Calculated properties

monoclinic CdHg3Te4 (#8) was studied in MACE-MPA-0 (machine-learned potential), where its volume equals 37 Å³/atom.

orthorhombic TaNbO4 (#47) (ε_[010] = +0.5%, uniaxial) was studied in PBEsol, where its volume equals 12 Å³/atom.

hexagonal Nb2TiC (#194) was studied in PET-OMat-S (machine-learned potential), where its volume equals 15 Å³/atom.

Within PBE+D3(BJ), tetragonal BAlN2 (#115) (-1.5% (001) biaxial strain) is found to have a volume of 8 Å³/atom.

Within r²SCAN, tetragonal Ge5C (#119) is found to have a volume of 19 Å³/atom.

Within PBEsol, Ru3Cu (P-6m2) is found to have a volume of 13 Å³/atom.

Within PBEsol, trigonal In2AlN3 (#156) is found to have a volume of 14 Å³/atom.

Within PBE+U, SrGdSi4N7 (P63mc) is found to have a volume of 12 Å³/atom.

Within PET-OMat-S (machine-learned potential), Ta7TiC8 (Pmmm) (+1.6% biaxial strain in the (001) plane) is found to have a volume of 11 Å³/atom.

AlPS4 (P-42c) was studied in rev-vdW-DF2, where its volume equals 24 Å³/atom. Measurements on AlPS4 (P222) find a volume of 23.99 Å³/atom (diffraction).

Within rVV10, tetragonal ZnCuS2 (#129) (under 2 GPa pressure) is found to have a volume of 19 Å³/atom.

tetragonal Ti3GeO8 (#123) was studied in r²SCAN, where its volume equals 9 Å³/atom.